DFT results

compound  space group  system  method  atomic volume [Å³ per atom]  experiment
rhombohedral BiRh₂SbZr₂  #160  +0.5% [0001] uniaxial strain  MACE-MPA-0 (machine-learned potential)  21.6  -
tetragonal CrGaMn₂N  #123  -  DFT (LDA)  10.2  -
rock-salt CTi  #225  P = 8 GPa  GFN1-xTB (tight binding)  9.5  CTi (Fm-3m) at ambient pressure: volume 10.13 Å³/atom (diffraction)
InAlAsSb  Pmm2  +3.6% uniaxial strain along [001]  SCAN  28.8  -